Computed values

compound; space group; case; theory; remark; result; measured
Ta₂Mo₃(0 1 0); #69; 4.6 Å slab; DFT (PBE); -; DOS near E_F (about ±0.2 eV) 1.252 states/eV per atom; -
Co2B; I4/mcm; -; revPBE; -; "DOS near E_F (about ±0.2 eV) 0.999 states/eV per atom; spin polarisation near the Fermi level -49.23 %; highest spin moment of any atom 1.098 μ_B"; ordered moment = 0.81 μB (single crystal, for Co, magnetometry)
Ir₃Pt(0001); #194; 4.5 Å slab; DFT (r2SCAN); -; DOS near E_F (about ±0.2 eV) 1.187 states/eV per atom; -
VNi₃Te₈; #12; sheet, layer count 1; rVV10; -; "DOS near E_F (about ±0.2 eV) 0.621 states/eV per atom; spin polarisation near the Fermi level 26.44 %; highest spin moment of any atom 1.441 μ_B"; -
ordered Ta₀.₅Nb₀.₅C(112̄0); #187; 3.7 Å slab; DFT (PBE); -; DOS near E_F (about ±0.2 eV) 0.309 states/eV per atom; -
TiTaC₂; #166; -; DFT (PBE); -; "DOS near E_F (about ±0.2 eV) 0.294 states/eV per atom; average v_F 6.831 10⁵ m/s"; -
TaN (tantalum nitride); -; (10-10) film, ~8 Å thick, outermost Ta replaced by Ru; revPBE; -; DOS near E_F (about ±0.2 eV) 0.450 states/eV per atom; -
alpha-zirconium(0001); -; 7.7 Å slab; RPBE; -; DOS near E_F (about ±0.2 eV) 1.810 states/eV per atom; -
Hf2Al3; Fdd2; (100) surface, 4.7 Å film; DFT (LDA); -; DOS near E_F (about ±0.2 eV) 0.821 states/eV per atom; -
Ti2IrNiSi2; Pmn21; (100) surface, 5.6 Å film; DFT (LDA); -; DOS near E_F (about ±0.2 eV) 1.085 states/eV per atom; -
CoNi2Si6; Immm; -; DFT (LDA); -; DOS near E_F (about ±0.2 eV) 0.155 states/eV per atom; -
diyttrium carbide electride(112̄0); #166; 8.9 Å slab; DFT (PBEsol); -; DOS near E_F (about ±0.2 eV) 0.985 states/eV per atom; -
LuLaTe₆; #38; -; PBE+D3(BJ); doubtful; DOS near E_F (about ±0.2 eV) 0.254 states/eV per atom; -
Hf₃ZrTi₂N₆(1 0 0); #12; 14.1 Å slab; DFT (PBEsol); -; DOS near E_F (about ±0.2 eV) 0.400 states/eV per atom; -
orthorhombic nickel monosilicide(0 0 1); #62; 11.0 Å slab; optB88-vdW; -; DOS near E_F (about ±0.2 eV) 0.388 states/eV per atom; -
HfNbO4; Pmmn; (010) surface, 3.6 Å film; DFT (PBE); -; DOS near E_F (about ±0.2 eV) 0.215 states/eV per atom; -
InSbTe₃; #160; sheet, 3-layer stack; optB88-vdW; doubtful; DOS near E_F (about ±0.2 eV) 0.166 states/eV per atom; -
B20 manganese monosilicide; -; -; DFT (PBE); -; "DOS near E_F (about ±0.2 eV) 0.636 states/eV per atom; spin polarisation near the Fermi level -42.39 %; highest spin moment of any atom 0.958 μ_B"; ordered moment = 0.4 μB (B20, for Mn, approximate, low-temperature helical phase)
rock-salt zirconium nitride(0 0 1); -; 9.2 Å slab; vdW-DF; -; DOS near E_F (about ±0.2 eV) 0.428 states/eV per atom; -
C11b tungsten disilicide; -; -; DFT (PBE); -; DOS near E_F (about ±0.2 eV) 0.088 states/eV per atom; -
CuAl2-type AgIn₂(1 0 1); -; 4.5 Å slab; WC; doubtful; DOS near E_F (about ±0.2 eV) 0.565 states/eV per atom; -
Ni2SiGe; Pmc21; (010) surface, 17.0 Å film; DFT (PBE); -; DOS near E_F (about ±0.2 eV) 0.443 states/eV per atom; -
Pt2Mo-type VNi2; Immm; (001) surface, 7.5 Å film; DFT (PBEsol); -; DOS near E_F (about ±0.2 eV) 1.422 states/eV per atom; -
Zr₂N(1 0 0); #136; 13.4 Å slab; DFT (PBEsol); -; DOS near E_F (about ±0.2 eV) 0.808 states/eV per atom; -
CuAl₃(1 1 1); #221; 6.7 Å slab; DFT (LDA); doubtful; DOS near E_F (about ±0.2 eV) 0.406 states/eV per atom; -
1T-titanium diselenide; -; sheet, 2-layer stack; DFT (r2SCAN); -; DOS near E_F (about ±0.2 eV) 0.230 states/eV per atom; -
SnSi₂CGe₂(1 0 0); #119; 3.7 Å slab; DFT (PBE); doubtful; DOS near E_F (about ±0.2 eV) 0.098 states/eV per atom; -
YCd2; P6/mmm; (11-20) surface, 7.4 Å film; DFT (PBE); -; DOS near E_F (about ±0.2 eV) 1.238 states/eV per atom; -
NiCuAl(1 0 0); #44; 9.7 Å slab; DFT (PBE); -; DOS near E_F (about ±0.2 eV) 0.501 states/eV per atom; -
Ta₂V₃CN₄(1 1 0); #139; 6.3 Å slab; DFT (PBEsol); -; DOS near E_F (about ±0.2 eV) 0.657 states/eV per atom; -
fcc palladium(1 1 0); -; 11.0 Å slab; DFT (r2SCAN); -; DOS near E_F (about ±0.2 eV) 2.027 states/eV per atom; -
InAl₅(0 1 0); #12; 18.2 Å slab; DFT (LDA); doubtful; DOS near E_F (about ±0.2 eV) 0.420 states/eV per atom; -